First-principles data

Formula	Space group	System	Functional	Remark	Result	experiment
VRh4Pt4	I4/mmm, No. 139	-	EV93	-	DOS within ~0.2 eV of E_F 0.874 states/eV per atom	-
PtNi3Si4	P21/m, No. 11	Sn incorporated on the Si sublattice (next to 6 Ni and 2 Si), 1 in 16	vdW-DF-cx	doubtful: it includes the strain energy of another functional's geometry	substitutional energy 1.11 eV	-
Hf4Ta4GaSi3	P2, No. 3	-	HISS	-	calculated energy band gap 0.00 eV	-
Sc4ZrRu5(110)	P4/mmm, No. 123	6.8 Å film	LDA	-	calculated energy band gap 0.00 eV	-
TiZr2TaSe8	P2/m, No. 10	-	HSE06+D3(BJ)	-	V/N 21.9 Å³/atom	-
rock-salt gallium monotelluride	Fm-3m, No. 225	-	PET-MAD-S 1.6 (machine-learned potential)	-	V/N 25.2 Å³/atom	GaTe (C2/m): volume 29.94 Å³/atom (diffraction)
BaWN3	C2/m, No. 12	-	vdW-DF-cx	-	calculated lowest direct bandgap 1.287 eV	-
fluorite plutonia	-	P incorporated on the O sublattice, 6.25% P	PBEsol+U	doubtful: the cells may be in different spin or electronic states, so their differences needn't come from the stated change	DOS within ~0.4 eV of E_F 0.599 states/eV per atom; DOS spin polarization near E_F 47.42 %; total spin moment m_s of the cell 31.47 μ_B; largest local spin magnetic moment μ_spin 4.146 μ_B	-
BiSbSe2Te	P21/m, No. 11	free-standing 2D crystal, 2 layers	r2SCAN+D3(BJ)	-	IP 5.55 eV	-
Sc4GaC2Sb	P-6m2, No. 187	-	GGA-PBEsol	-	DOS within ~0.4 eV of E_F 0.440 states/eV per atom	-
ScHfIrCo	F-43m, No. 216	-	PET-OMat-S (machine-learned potential)	-	V/N 16.6 Å³/atom	-
K3Mn2O8	R-3m	neutral K vacancy (6-fold site), 26-atom cell, from the pure elements	BEEF-vdW	doubtful: it includes the strain energy of another functional's geometry	E_f 3.77 eV	-
Mg8Rh2Au	P-1, No. 2	-	r²SCAN	-	DOS within ~0.4 eV of E_F 0.337 states/eV per atom	-
Ni3AuBi8	R-3	-	MACE-MPA-0 (machine-learned potential)	-	B_0 62 GPa	-
NbCo4Ni	F-43m, No. 216	neutral antisite Ni on the Co sublattice, 24-atom cell, from the pure elements	HSE	doubtful: it includes the strain energy of another functional's geometry	E_f -0.59 eV	-
Hf2CSe	R3m, No. 160	Mo incorporated on the Hf sublattice (site 1 of 2), 1 in 14	OFR2	-	DOS within ~0.4 eV of E_F 0.252 states/eV per atom	-